First-principles data

trigonal Bi2SbTe2S in P-3m1 by MACE-MPA-0 (machine-learned potential) -> Voigt–Reuss–Hill shear modulus 11.67 GPa, isotropic Young's modulus in the Voigt–Reuss–Hill (VRH) scheme 32.50 GPa, C11 74.56 GPa, C12 42.05 GPa, C13 46.49 GPa, C33 49.31 GPa
SnSi2S6 in C2 by MACE-MPA-0+D3(BJ) (machine-learned potential) -> Voigt–Reuss–Hill shear modulus 17.36 GPa, isotropic Young's modulus in the Voigt–Reuss–Hill (VRH) scheme 44.30 GPa, Poisson's ratio (Voigt–Reuss–Hill average) 0.276, longitudinal wave speed cL in a polycrystal 4.345 km/s, transverse elastic wave velocity in the polycrystal 2.417 km/s, θD from elastic constants 282.6 K
zinc-blende GaN in F-43m by PET-OMat-S (machine-learned potential) -> Voigt–Reuss–Hill shear modulus 106.0 GPa, isotropic Young's modulus in the Voigt–Reuss–Hill (VRH) scheme 261.9 GPa, C11 252.9 GPa, C12 121.8 GPa, C44 146.2 GPa, Poisson's ratio (Voigt–Reuss–Hill average) 0.236 [experiment: C11 = 285 GPa (4.7 K, picosecond acoustics); GaN (F-43m): Young's modulus = 293 GPa (film, Berkovich nanoindentation), C12 = 149 GPa (film, 515 nm, 295 K, surface Brillouin scattering), C44 = 157.7 GPa (film, 515 nm, 295 K, surface Brillouin scattering); GaN (P63mc): Poisson's ratio = 0.183 (298 K); GaN (wurtzite, P63mc): shear modulus = 121 GPa (single crystal, indentation)]
orthorhombic HfTa2Nb2C5 in Imm2 by PET-OMAD-S (machine-learned potential) -> Voigt–Reuss–Hill shear modulus 152.1 GPa, isotropic Young's modulus in the Voigt–Reuss–Hill (VRH) scheme 385.9 GPa